Computed values

Calculations on a neutral Rh vacancy (site 1 of 3) in La2Rh4CuSn3 in P-4m2 (30-atom cell, from the pure elements) with PBEsol yield a ΔEf of 1.21 eV.
Calculations on fluorite-type AuIn2 with PET-OMat-S (machine-learned potential) yield a mean atomic volume of 24.5 Å³ per atom. In experiments on AuIn2 (Fm-3m), the volume is 22.91 Å³/atom (diffraction).